DFT results

Formula & Symmetry & Case & Method & Remark & net magnetic moment μ [μ_B/atom] & measured \\
\hline
CoNi$_{2}$In & P4/mmm & - & DFT-PBEsol & - & 0.51 & - \\
VPtSe4 & C2/m & - & rev-vdW-DF2 & - & 0.20 & - \\
hexagonal Gd$_{2}$O$_{3}$ & P-3m1 & (10-10) biaxial strain, ε$_{∥}$ = +1.5%, ε$_{⊥}$ = 0 & DFT-HSE06 & - & 2.80 & - \\
TlCrO$_{2}$Cl$_{2}$ & Pmm2 & alternating spin-up and spin-down (100) planes & DFT-HSE06 & - & 0.00 & - \\
CoPt$_{2}$Pd$_{2}$ & I4/mmm & 10 GPa & DFT-PBEsol & - & 0.58 & - \\
V$_{2}$Cu$_{3}$Ni$_{3}$ & Pmmm & - & DFT-r2SCAN & - & 0.64 & - \\
CoPd$_{4}$ & I4/m & FM & WC & - & 0.69 & - \\
KCrF2Cl2 & P4/mmm & on the lattice of KTiF2Cl2 & DFT-PBEsol & - & 0.50 & - \\
Co$_{3}$PdNi$_{2}$ & P3m1 & - & DFT-PBEsol & - & 1.10 & - \\
C$_{2}$CuN$_{2}$Se$_{2}$ & C2/m & 1 GPa & r2SCAN+D4 & doubtful & 0.07 & - \\
BaMn$_{2}$F$_{6}$ & P-31m & - & HLE17 & - & 1.11 & - \\
FeNi$_{4}$ & I4/m & - & DFT-r2SCAN & - & 1.17 & FeNi4 (fcc, Fm-3m): saturation moment per atom = 1 μB (0 K) \\
antiperovskite Fe$_{3}$CuN & - & - & DFT-PBEsol & - & 0.94 & - \\
CuAlF$_{6}$ & P3 & - & DFT-HSE06 & doubtful & 0.08 & - \\
CsTmS$_{2}$ & R-3m & under biaxial strain of -1% in the (0001) plane & r2SCANh & - & 0.50 & - \\
perovskite-type Mn$_{4}$C & Pm-3m & +1.2% axial strain in the [001] direction & DFT (LDA) & doubtful & 0.05 & - \\
CrAs$_{2}$ & Pnnm & ↑↓↑↓ spin order & DFT (LDA) & - & 0.00 & - \\
Fe3Sn & P63/mmc & +1% uniaxial strain along [1-100] & mBEEF & - & 1.86 & Fe3Sn (P63/mmc): net moment = 1.7 μB/atom (at 2 K, by SQUID magnetometry, on a single crystal) \\
Hf4CoSe8 & C2/m & - & DFT-PBEsol & - & 0.12 & - \\
K2BaMnV2O8 & P-3m1 & - & N12 & - & 0.36 & - \\
RhCo3Ni2 & Amm2 & - & DFT-PBEsol & - & 1.18 & - \\
Cr$_{3}$MnSe$_{8}$ & R-3m & under biaxial strain of -4.5% in the (0001) plane & rev-vdW-DF2 & - & 0.78 & - \\
CoCu$_{5}$Ni$_{2}$ & I4/mmm & - & LDA (VWN) & - & 0.19 & - \\
MnAl$_{2}$ & P4/mmm & parallel (FM) spin order & DFT-HSE06 & doubtful & 0.72 & - \\